Simulation summary

1. chalcopyrite CuBSe2: HSEsol V/N 16.5 Å³ per atom
2. Ag1 Cr2 Se4 in Fd-3m, #227: r²SCAN K0 72 GPa
3. C2 Ga1 V5 in Immm, #71, (011)-oriented surface: r²SCAN surface energy per unit area 2.60 J/m²
4. Cs1 O2 Tl1 in P63/mmc, #194: Boltzmann equation in r2SCAN Wigner coherence term as a fraction of the total lattice thermal conductivity at 300 K (r2SCAN, Boltzmann transport) 9.00 %, κL anisotropy (max/min) at 300 K from the r²SCAN phonon BTE 1.59, worst-direction phonon thermal conductivity kph at 300 K (Boltzmann transport, r2SCAN) 2.20 W m⁻¹ K⁻¹, average frequency-normalised phonon linewidth at 300 K (Boltzmann transport, r2SCAN) 5.60 %, average κL (r2SCAN, 300 K) 3.06 W m⁻¹ K⁻¹
5. monoclinic InNbO4: r2SCAN+rVV10 volumetric mass density 6.27 g cm⁻³, E_compound − E_competing phases -58 meV/atom, cohesive energy per atom 6.01 eV per atom
6. MgCoZr(PO4)3 in R3c: r2SCAN+U total magnetic moment per atom 0.00 μB/atom
7. Ag1 Al1 Hg2 Te4 in I-42m, #121, temperature: 300, grain: 20, mass of: Hg, mass: 88.8: Boltzmann equation in r2SCAN, with Hg's mass set to 88.8 κl,avg (300 K, BTE, r2SCAN, mass of one element modified) 0.97 W m⁻¹ K⁻¹, maximum directional κL at 300 K from the r2SCAN phonon Boltzmann transport equation with one element's mass modified 0.99 W m⁻¹ K⁻¹, lowest directional κL at 300 K (r2SCAN, phonon BTE, mass of one element altered) 0.93 W m⁻¹ K⁻¹, r2SCAN-BTE phonon thermal conductivity anisotropy factor (highest/lowest direction) at 300 K after changing the atomic mass of one element 1.07, direction-averaged κL at 300 K without isotope scattering (r2SCAN phonon BTE, modified atomic mass for one element) 0.97 W m⁻¹ K⁻¹, mean relative phonon linewidth at 300 K (BTE, r2SCAN, one element's mass changed) 5.74 %
8. S1 Sb4 Sc5 in I4/m, #87: r²SCAN imaginary part of the interband dielectric function averaged over 800–2500 nm 10.4, spectrally averaged (700–1350 nm) volume-normalised absorption of a small nanosphere in water 5.8 μm² per μm³, spectrally averaged (400–700 nm) volume-normalised absorption of a small nanosphere in water 13.4 μm² per μm³
9. Zr2InC MAX phase in P63/mmc: r2SCAN, from the Fermi surface directionally averaged Drude plasma energy 3.83 eV
10. MgBr2 in P-3m1: r2SCAN+U K0 14 GPa
11. Li1 Mn1 O4 Ti1 in Imma, #74: r2SCAN+U total magnetic moment per atom 0.00 μB/atom
12. O7 Ti2 Zn3 in Cmc21, #36: r²SCAN E_form -2.43 eV per atom
13. LiNi2O4 in Imma: r2SCAN+U phonon mean free path at 50% cumulative lattice thermal conductivity at 300 K (BTE, r2SCAN+U) 88.6 nm, four-phonon contribution to the total scattering rate of heat-carrying phonons at 300 K (BTE, r2SCAN+U) 2.1 %
14. Ge1 Mg1 Ni1 in Pnma, #62: r²SCAN G-modulus 45 GPa, E 119 GPa
15. Si1 Te4 Zr1 in Cmc21, #36: vdW-DF3-opt2 computed energy gap 0.22 eV
16. rutile GeO2 in P42/mnm, #136: HSE computed smallest direct gap 3.65 eV, computed band gap with SOC 3.65 eV [observed: band gap 4.6 eV (rutile, single crystal, spectroscopic ellipsometry), band gap 4.68 eV (rutile)]